First-principles data

Q: What does PBE+D3(BJ) give for a tellurium-on-selenium substitution (site 3 of 4) in NbMo3Se8 (niobium molybdenum selenide) in No. 25 (1 in 16) (remark: doubtful)?
A: The electronic DOS in a window of about ±0.4 eV centered on the Fermi energy is 0.280 states/eV per atom.

Task: estimate the DFT (PBEsol) result for a neutral titanium vacancy (site 2 of 2) in ordered Hf0.25Zr0.25Ti0.5O2 in No. 119 (36-atom cell, from the pure elements) (remark: doubtful: it includes the strain energy of another functional's geometry).
Answer: ΔEf 14.63 eV

Task: estimate the PET-MAD-S 1.6 (machine-learned potential) result for WC-type ZrS in P-6m2.
Answer: atomic volume 18.1 Å^3/atom
Measurements on ZrS (P4/nmm) find a volume of 19.88 Å³/atom (diffraction).

Q: What does GFN1-xTB (tight binding) give for ordered In0.5Ga0.5P0.5As0.5 in No. 156?
A: The shear modulus (VRH average) is 27.08 GPa, the Hill Young's modulus EH is 71.27 GPa, the C11 is 99.63 GPa, the C12 is 46.44 GPa, the C13 is 39.16 GPa and the C33 is 134.2 GPa.

Q: What does DFT (PBEsol) give for a neutral zirconium vacancy in ZrTa2C3 (zirconium tantalum carbide) in No. 164 (24-atom cell)?
A: The electronic DOS in a window of about ±0.4 eV centered on the Fermi energy is 0.261 states/eV per atom.

Q: What does DFT (PBEsol) give for the (010) surface of Sn2Sb2SeTe4 in No. 8 (12.2 Å film)?
A: The electron affinity is 4.10 eV.

Task: estimate the HSE06 hybrid DFT result for the (11-20) surface of NaAgClBr in No. 160 (8.3 Å film).
Answer: calculated minimum direct band gap 3.786 eV

Task: estimate the HSE06 hybrid DFT result for a gold-on-beryllium substitution in BeTeO4 in No. 82 (1 in 5) (remark: doubtful).
Answer: calculated widest gap in the density of states around EF 1.929 eV

Task: estimate the DFT (PBEsol) result for a neutral germanium vacancy (site 3 of 3) in ordered Ge1.5Si1.5N4 in No. 6 (28-atom cell).
Answer: total magnetic moment per cell 4 μB and largest local spin magnetic moment μ_spin 0.639 μB

Task: estimate the DFT-LDA result for an aluminum-on-silicon substitution (site 1 of 5) in ordered Ge0.5Si2.5N4 in No. 6 (20% Al).
Answer: calculated widest gap in the density of states around EF 3.789 eV and calculated ε(lowest unoccupied) − ε(highest occupied) 0.000 eV

Q: What does DFT (PBE) give for the (10-10) surface of TaMoN2 (tantalum molybdenum nitride) in No. 164 (5.0 Å film) (remark: doubtful: it includes the strain energy of another functional's geometry)?
A: The surface energy is 1.91 J/m².

Q: What does DFT (PBEsol) give for Ca2ZrRuO6 (calcium zirconium ruthenium oxide) in No. 87?
A: The atomic volume is 12.1 Å^3/atom.